{"compound": "rhombohedral NaSr2RbCl6", "space_group": "R3, #146", "method": "r2SCAN", "remark": "without LO-TO splitting", "top zone-centre optical mode [cm-1]": 235}
{"compound": "trigonal HfSSe", "space_group": "P3m1, #156", "system": "at 4 GPa", "method": "r2SCAN+D3(BJ)", "remark": "without LO-TO splitting", "top zone-centre optical mode [cm-1]": 342}
{"compound": "AsCl2Br", "space_group": "P1", "system": "at 4 GPa", "method": "r2SCAN+D3(BJ)", "remark": "without LO-TO splitting", "top zone-centre optical mode [cm-1]": 349}
{"compound": "rhombohedral AuRhS2", "space_group": "R-3m, #166", "method": "SevenNet-l3i5 (machine-learned potential)", "remark": "without LO-TO splitting", "top zone-centre optical mode [cm-1]": 442}
{"compound": "Ba2SrMn2O8", "space_group": "R-3m", "system": "+0.75% biaxial strain in the (0001) plane", "method": "HSE06", "remark": "without LO-TO splitting", "top zone-centre optical mode [cm-1]": 895}
{"compound": "ZrW2MoSi8", "space_group": "Pmmm", "method": "PET-OMat-S (machine-learned potential)", "remark": "without LO-TO splitting", "top zone-centre optical mode [cm-1]": 412}
{"compound": "rutile tin dioxide", "system": "-0.75% biaxial strain in the (100) plane", "method": "PET-MAD-S 1.6 (machine-learned potential)", "remark": "without LO-TO splitting", "top zone-centre optical mode [cm-1]": 763, "experimental value": "unstrained SnO2 (rutile, P42/mnm): highest zone-centre phonon 782 cm⁻¹ (single crystal, B2g, Raman active)"}
{"compound": "orthorhombic MoPt5", "space_group": "Cmmm, #65", "system": "on the lattice of FePt5", "method": "PBEsol", "remark": "without LO-TO splitting", "top zone-centre optical mode [cm-1]": 217}
{"compound": "rhombohedral PbGe2Si5", "space_group": "R3m, #160", "method": "GFN1-xTB (tight binding)", "remark": "without LO-TO splitting", "top zone-centre optical mode [cm-1]": 443}
{"compound": "tetragonal Ga4P2AsSb", "space_group": "P-42m, #111", "method": "GFN1-xTB (tight binding)", "remark": "without LO-TO splitting", "top zone-centre optical mode [cm-1]": 287}
{"compound": "ThOHI", "space_group": "R-3m", "method": "LDA", "remark": "without LO-TO splitting", "top zone-centre optical mode [cm-1]": 1266}
{"compound": "monoclinic Sc2InGaN4", "space_group": "Pm, #6", "system": "on the lattice of Sc2InAlN4", "method": "SOGGA", "remark": "without LO-TO splitting", "top zone-centre optical mode [cm-1]": 664}
{"compound": "BaCaSi4", "space_group": "P-3m1", "method": "PBEsol", "remark": "without LO-TO splitting", "top zone-centre optical mode [cm-1]": 429}
{"compound": "orthorhombic BeHgZnSe3", "space_group": "Imm2, #44", "system": "on the lattice of BeHgZnS3", "method": "r2SCAN", "remark": "without LO-TO splitting", "top zone-centre optical mode [cm-1]": 564}
{"compound": "hexagonal Au3Ni2In", "space_group": "P-6m2, #187", "method": "PBEsol", "remark": "without LO-TO splitting", "top zone-centre optical mode [cm-1]": 251}
{"compound": "trigonal BaGaSb", "space_group": "P3m1, #156", "method": "LDA", "remark": "without LO-TO splitting", "top zone-centre optical mode [cm-1]": 170}
{"compound": "hexagonal NbSnS2Se2", "space_group": "P-6m2, #187", "system": "at 2 GPa", "method": "LDA", "remark": "without LO-TO splitting", "top zone-centre optical mode [cm-1]": 371}
{"compound": "hexagonal LaInAl", "space_group": "P63/mmc, #194", "method": "optPBE-vdW", "remark": "without LO-TO splitting", "top zone-centre optical mode [cm-1]": 260}
{"compound": "hexagonal Al2InP3", "space_group": "P6322, #182", "system": "-2.4% biaxial strain in the (10-10) plane", "method": "r2SCAN", "remark": "without LO-TO splitting", "top zone-centre optical mode [cm-1]": 383}
{"compound": "tetragonal thallium tetrafluoroaluminate", "space_group": "P4/mmm, #123", "method": "PBEsol", "remark": "without LO-TO splitting", "top zone-centre optical mode [cm-1]": 622}
{"compound": "Ta2NbN3", "space_group": "Ima2", "method": "PET-OMat-S (machine-learned potential)", "remark": "without LO-TO splitting", "top zone-centre optical mode [cm-1]": 669}
{"compound": "MoZn2Ga", "space_group": "P4/mmm", "method": "HSE12s+SOC", "remark": "without LO-TO splitting", "top zone-centre optical mode [cm-1]": 243}
{"compound": "orthorhombic NbWSnP", "space_group": "Imm2, #44", "method": "PBEsol", "remark": "without LO-TO splitting", "top zone-centre optical mode [cm-1]": 373}
{"compound": "PtAg3", "space_group": "Pm-3m", "system": "-1% biaxial strain in the (111) plane", "method": "r2SCAN", "remark": "without LO-TO splitting", "top zone-centre optical mode [cm-1]": 184}
{"compound": "tetragonal ordered GaAs0.25Sb0.75", "space_group": "I-42m, #121", "method": "PBEsol", "remark": "without LO-TO splitting", "top zone-centre optical mode [cm-1]": 240}
{"compound": "rhombohedral TlScF6", "space_group": "R-3, #148", "system": "at 5 GPa", "method": "PBEsol", "remark": "without LO-TO splitting", "top zone-centre optical mode [cm-1]": 574}
{"compound": "tetragonal ordered PtIn0.5Ga0.5", "space_group": "P4/mmm, #123", "method": "optPBE-vdW", "remark": "without LO-TO splitting", "top zone-centre optical mode [cm-1]": 168}
{"compound": "hexagonal Ga2Sb", "space_group": "P63/mmc, #194", "system": "+2.4% uniaxial strain along [0001]", "method": "r2SCAN", "remark": "without LO-TO splitting", "top zone-centre optical mode [cm-1]": 132}
{"compound": "3R-MoS2", "space_group": "R3m", "system": "+2% uniaxial strain along [1-100]", "method": "LDA", "remark": "without LO-TO splitting", "top zone-centre optical mode [cm-1]": 467, "experimental value": "unstrained MoS2 (P63/mmc): highest zone-centre phonon 470 cm⁻¹ (300 K, infrared reflectivity)"}
{"compound": "monoclinic In2AlBi3", "space_group": "Cm, #8", "system": "on the lattice of In2AlSb3", "method": "PET-OMAD-S (machine-learned potential)", "remark": "without LO-TO splitting", "top zone-centre optical mode [cm-1]": 246}
{"compound": "orthorhombic CaAuLi", "space_group": "Imm2, #44", "method": "HSE06", "remark": "without LO-TO splitting", "top zone-centre optical mode [cm-1]": 360}
{"compound": "orthorhombic hafnium digermanide", "space_group": "Cmcm, #63", "method": "PBEsol", "remark": "without LO-TO splitting", "top zone-centre optical mode [cm-1]": 240}